Calculated properties

| Crystal | Symmetry | System | Functional | Remark | Result | observed |
|---|---|---|---|---|---|---|
| InAl2N3 | P63mc | neutral V_{Al} defect (site 1 of 2), 36-site supercell, all Δμ = 0 relative to the elemental phases | DFT (PBEsol) | - | formation energy 8.69 eV | - |
| α-lead fluoride(010) surface | Pnma | t_film = 7.7 Å | revTPSS | - | E_vac − E_VBM 6.52 eV | - |
| rutile germanium dioxide | - | P_{O} defect, on 1 of 16 sublattice sites | DFT (PBEsol) | - | lattice constant a 4.564 Å; lattice parameter c 2.936 Å; average of the 3 shortest interatomic distances from the doping site 2.185 Å; relative variation of the volume per atom 7.928 % | - |
| rhombohedral germanium telluride(11-20) surface | - | t_film = 8.4 Å | HSE06@PBE | - | E_vac − E_CBM 3.93 eV | GeTe (R3m): electron affinity = 4.2 eV (2e+20 carriers per cm³, from Al-Al2O3-GeTe junction, tunnelling) |
| zinc-blende Si0.5Ge0.5(110) surface | - | H-capped slab of thickness 17.7 Å | DFT (LDA) | - | calculated energy band gap 0.73 eV | Si0.5Ge0.5 (alloy, amorphous): optical gap = 1.43 eV (film, hydrogenated a-Si,Ge:H, about 50 at.% Ge, magnetron sputtered, Tauc plot) |
| ordered W0.5Mo0.5N | P3m1 | In_{Mo} defect (site 2 of 2), 25% In substitution | DFT (PBE) | - | average of the 6 shortest interatomic distances from the doping site 2.685 Å; relative variation of the volume per atom 6.774 % | - |
| lithium orthogermanate | Cmcm | - | DFT (PBE) | - | static dielectric constant 7.4 | static permittivity = 6.99 (powder, Hakki-Coleman microwave resonator) |
| Cd3F2Cl4 | I4/mmm | - | DFT (PBE) | - | electron effective mass 0.33 m₀ | - |
| NbVO5 | Cm | Sn_{Nb} defect, on 1 of 4 sublattice sites | DFT (PBEsol) | - | calculated energy gap between occupied and unoccupied states 0.000 eV | - |
| SmMn2Si2 | I4/mmm | Sb_{Si} defect, on 1 of 10 sublattice sites | DFT (PBEsol) | - | total magnetization of the cell 44.96 μ_B; largest atomic spin magnetic moment 5.383 μ_B | - |
| ZrCo2 | Fd-3m | Sc_{Zr} defect, on 1 of 8 sublattice sites | DFT (PBE) | doubtful: it includes the strain energy of another functional's geometry | substitution energy E_sub -0.11 eV | - |
| CdAs | Pbca | - | DFT (PBEsol) | - | cell volume per atom 23.4 Å3/atom | - |
| Al3P2As | - | (100) thin film, ~8 Å thick ({110} of the parent cubic lattice), outermost As replaced by Sb | DFT (r2SCAN) | - | E_vac − E_CBM 4.29 eV | - |
| LuNi2Si2 | I4/mmm | neutral V_{Ni} defect, biaxial ε∥ = -1% on (001), 25 atoms/cell | DFT (r2SCAN) | - | density of electronic states g(E) within roughly 0.4 eV on either side of the Fermi level 0.553 states/eV per atom | - |
| Sn2SeTe | C2/m | - | DFT (PBEsol) | - | cell volume per atom 28.6 Å3/atom | - |
| TaWO4 | Cmmm | (010) surface, 7.1 Å film | DFT (PBE) | - | avg. NN distance rNN 1.969 Å; distance between the top and bottom atomic planes of the slab 6.980 Å; minimum interatomic distance 1.887 Å | - |
| SnSSe | P63mc | biaxially strained by +0.75% in the ordered crystal's own (0001) plane | r2SCAN+D3(BJ) | - | calculated largest spacing between adjacent energy levels near the Fermi level 0.852 eV; calculated energy gap between occupied and unoccupied states 0.852 eV | SnSSe (alloy, P-3m1): band gap = 1.59 eV (nanostructure, diffuse reflectance) |
| ordered Mg0.5Zn0.5Al2S4 | I-4m2 | Pb_{Al} defect, on 1 of 8 sublattice sites | PET-OMat-S (machine-learned potential) | - | substitution energy E_sub 3.04 eV | - |
| TiTaSi4 | Amm2 | neutral V_{Si} defect (site 1 of 4), supercell of 30 atoms | DFT (PBEsol) | - | mean outward displacement of first-shell atoms from the defect site -0.060 Å; largest displacement of a host atom 0.273 Å | - |
| CuBi2 | I4/mcm | (101) surface, 6.6 Å film | DFT (LDA) | - | calculated energy band gap 0.00 eV | - |
| Bi2Te2Se | R-3m | sheet, 1 layer | GLLB-SC | - | calculated minimum vertical band gap 1.951 eV | Bi2Te2Se (R-3m): band gap = 0.3 eV (n-type) |
| D022 NbPd3 | I4/mmm | (100) surface, 3.9 Å film | DFT (PBE) | - | density of electronic states g(E) within roughly 0.2 eV on either side of the Fermi level 1.208 states/eV per atom | - |
| silver(0001) surface | R-3m | t_film = 14.0 Å | DFT (PBEsol) | - | density of electronic states g(E) within roughly 0.2 eV on either side of the Fermi level 0.298 states/eV per atom | - |
| MgZn4S4Se | Cm | - | DFT (PBEsol) | - | lattice constant a 6.694 Å; b lattice parameter 3.865 Å; lattice parameter c 16.00 Å | - |